| Crystal | Symmetry | System | Theory | Result | expt. |
|---|---|---|---|---|---|
| Cu | Fm-3m | +1.6% biaxial strain in the (001) plane, other dimensions held | r2SCAN | density of states within about 0.2 eV of the Fermi level 0.290 states/eV per atom; mean Fermi velocity 11.33 10⁵ m/s; Drude plasma energy (mean over directions) 9.155 eV; Drude plasma energy (in the basal plane) 9.163 eV; Drude plasma energy (along c) 9.139 eV; resistivity times mean free path, ρλ (mean over directions) 6.710 10⁻¹⁶ Ω m² | unstrained Cu (Fm-3m): plasma energy 8.76 eV (Drude fit to optical data), plasma energy 8.8 eV (Drude fit to optical data), plasma energy 9.3 eV (bulk, Drude parameter) |
| Be1 Si1 Ta1 | P6_3/mmc | cell parameters taken from BeHfSi | LDA | density of states within about 0.2 eV of the Fermi level 0.347 states/eV per atom | - |
| LaBi3 | Pm-3m | - | PBEsol | density of states within about 0.2 eV of the Fermi level 0.561 states/eV per atom | - |
| L12 Pt3Sn | Pm-3m | biaxial ε∥ = +1%, (001) plane | LDA | density of states within about 0.2 eV of the Fermi level 0.291 states/eV per atom; mean Fermi velocity 3.171 10⁵ m/s | - |
| Al1 Ru1 | P3m1 | cell parameters taken from AgAl | optB86b-vdW | density of states within about 0.2 eV of the Fermi level 0.733 states/eV per atom; mean Fermi velocity 2.951 10⁵ m/s | - |
| Ge1 Li1 Sc1 | P6_3mc | - | PBEsol | density of states within about 0.2 eV of the Fermi level 0.253 states/eV per atom; shear modulus (Hill average) 61.82 GPa; Young's modulus (Hill average) 144.8 GPa; elastic constant C11 158.6 GPa; elastic constant C12 32.60 GPa; elastic constant C13 39.54 GPa | - |
| Ag1 Mo1 | Pmma | cell parameters taken from MoIr | LDA+SOC | density of states within about 0.2 eV of the Fermi level 0.695 states/eV per atom; mean Fermi velocity 4.527 10⁵ m/s | - |
| perovskite MgCNi3 | - | at 6 gigapascals | PBE | density of states within about 0.2 eV of the Fermi level 0.881 states/eV per atom | - |